CuAlSi2O6 (C2/c) by HSE => theoretical band gap 3.79 eV
Ta4V3WSi16 (P222), (001) surface by r²SCAN => surface energy 2.14 J/m²
Rb$_7$LiHf$_{22}$Te$_{48}$ (P1), (0 0 1) surface by r2SCAN+rVV10 => surface energy 0.31 J/m²
GaO (C2/m), ISPIN = 1 by r²SCAN => volume 13.5 Å³ per atom
RhSbTe (Pnma), (0 1 1) surface by r²SCAN => surface energy 0.68 J/m²
Be$_2$GeO$_4$ (P-1) by r²SCAN => formation energy -2.46 eV per atom
Y$_3$BiO$_7$ (Cmcm), neutral O monovacancy, in the oxygen-rich limit by r²SCAN => formation energy 1.97 eV
Na$_2$CrO$_3$ (Cc), interstitial He by r²SCAN => change of the cell's net moment with one He atom added 0.00 μB
Mn$_5$O$_8$ (C2/m) by r2SCAN+U => largest atomic moment 4.10 μB, magnetisation 0.00 T, lead of parallel spins over the best other order -1 meV per magnetic atom; vs experimental value: ordered moment 3.8 μB (for Mn, give or take 0.2, the largest of three sites, at 9 K, by neutron diffraction, on a powder)
Ba$_5$Ge$_4$S$_3$ (P2$_1$/m) by r²SCAN => density 4.53 g/cm³, energy above competing phases 61 meV/atom, cohesive energy 4.35 eV/atom
HgSn11Se22 (P-1) by r2SCAN+rVV10 => density 5.87 g/cm³, energy above competing phases 28 meV/atom, cohesive energy 3.30 eV/atom, states at Fermi level 0.15 per eV per atom
MoSi$_2$N$_4$ (R3m) by r2SCAN+rVV10 => theoretical band gap 1.79 eV; vs experimental value: MoSi2N4 (P-6m2): band gap 1.94 eV (film, 2D layer grown by CVD)
TiNb7N12 (Pm), neutral N vacancy, N-rich by r²SCAN => formation energy 0.26 eV
NbMoO$_4$ (I4$_1$md) by r²SCAN => magnetic moment 0.00 μB per atom
Zn$_2$InGaSb$_2$Te$_2$ (P1) by r2SCAN+rVV10 => magnetic moment 0.00 μB per atom
Na$_4$RuIr$_3$Ge$_4$ (P-42m) by r²SCAN => bulk modulus 54 GPa